Formula & Space group & System & Functional & Remark & Result & measured \\
\hline
Co2LaMgP2 & No. 164 & - & LDA & - & enthalpy of formation -0.89 eV per atom & - \\
AgSr2 & No. 58 & at a pressure of 2 GPa & LDA & - & volume 36.4 Å3/atom & - \\
AlNb & No. 129 & - & HSE06 & - & computed band-gap energy 0.00 eV & - \\
Ca3SeC3 & No. 187 & -2.25% uniaxial strain parallel to [0001] & HSE06 & without LO-TO splitting & top zone-centre optical mode 1774 cm-1 & - \\
CuAlS2 & P-4m2 & - & M11 & - & computed band-gap energy 7.72 eV & CuAlS2 (chalcopyrite, I-42d): band gap = 3.35 eV \\
Co7Ir & No. 225 & with the lattice vectors of IrRh7 & optB86b-vdW & - & computed band-gap energy 0.00 eV & - \\
B2 SrTe & - & - & HSE06 & - & computed band-gap energy 1.08 eV & SrTe (Fm-3m): smallest direct gap = 3.6 eV (optical spectroscopy) \\
AlGa2P2As & No. 164 & with the lattice vectors of In2AlP2As & PBEsol+SOC & - & N(E) within ~0.2 eV of EF 0.494 states/eV per atom & - \\
Pd2TlRbCs2S4 & No. 8 & [001], [010] shear strain component = +3.38% & DD-RSH-CAM & - & computed band-gap energy 2.69 eV & - \\
InSiS3 & C2/m & - & rVV10 & - & enthalpy of formation -0.65 eV per atom & - \\
MgTiAuPd & F-43m & - & r2SCAN+SOC & - & computed band-gap energy 0.00 eV & - \\
PdOsLa2 & No. 38 & - & PET-OMat-S (machine-learned potential) & doubtful: it relaxed to a cell whose proportions differ from the given one's by over 8%; without LO-TO splitting & top zone-centre optical mode 136 cm-1 & - \\
AlPO4 & No. 65 & - & mBJ & - & computed smallest direct gap 5.039 eV & - \\
AlAuS2 & No. 13 & +1.5% uniaxial strain parallel to [001] & HSE06 & - & distance from sulfur to the furthest atom in its first coordination sphere 2.478 angstrom; avg. transverse strain εT -0.275 % & - \\
SnPb2STe2 & No. 156 & +1.6% biaxial strain parallel to (0001) & vdW-DF3-opt2 & - & volume 31.2 Å3/atom & - \\
FrCs2I3Br6 & C2/m & on the lattice of FrCs2I3Cl6 & r2SCAN & - & static εr 6.8 & - \\
IrW7 & No. 200 & - & optB88-vdW & doubtful: it includes the strain energy of another functional's geometry & enthalpy of formation 0.03 eV per atom & - \\
Ga3SrBa2 & No. 2 & - & r2SCAN+SOC & - & volume 37.7 Å3/atom & - \\
Hf2Ga2O7 & No. 12 & - & DD-r2SCANH & - & computed band-gap energy 5.61 eV & - \\
Ga4In2P3Sb3 & No. 156 & - & PBEsol & - & c44 28.46 GPa; Poisson's ratio (Voigt–Reuss–Hill average) 0.270; empirical Vickers hardness estimate 4.874 GPa; polycrystalline longitudinal sound velocity 4.462 km/s; speed of sound (shear waves, polycrystal) 2.504 km/s; θD from elastic constants 280.1 K & - \\
Zn2TiSi & No. 12 & - & HSE06 & - & volume 14.2 Å3/atom & - \\
FeRu2Hf3 & No. 123 & - & WC & - & total magnetic moment per atom 0.03 μB/atom & - \\
AgLaOSe & No. 129 & -1% uniaxial strain parallel to [001] & r2SCAN & - & cell length a 4.139 angstrom; unit-cell parameter c 9.327 angstrom; theoretical density 7.102 g/cm³; mean nearest-neighbour (NN) spacing 2.579 angstrom; shortest center-to-vertex distance in the O coordination polyhedron 2.392 angstrom; distance from oxygen to the furthest atom in its first coordination sphere 2.392 angstrom & unstrained AgLaOSe (P4/nmm): a = 4.125, c = 9.3 Å \\
Al2In2Sc3Zr & No. 107 & - & HSE06 & - & enthalpy of formation -0.48 eV per atom & - \\